Computed values

According to RPBE, monoclinic InSc2BN4 (Cm) (remark: doubtful: this method may have relaxed the cell to another structure than the given one) has a calculated smallest direct gap of 0.910 eV.

At the rev-vdW-DF2 level, tetragonal Mn4SeTe3 (P4mm) (+0.5% (001) biaxial strain) shows a net magnetic moment of 0.00 μB per atom.

According to PET-OMAD-S (machine-learned potential), dyscrasite (Ag3Sb) (Pmm2) (+1% (001) biaxial strain) has a volume of 19.0 Å³ per atom. Experiment gives unstrained Ag3Sb (Pmm2) a volume of 18.69 Å³/atom (diffraction).

According to PET-OMat-S (machine-learned potential), GaAlNSb (P3m1) has a formation energy of -0.07 eV per atom.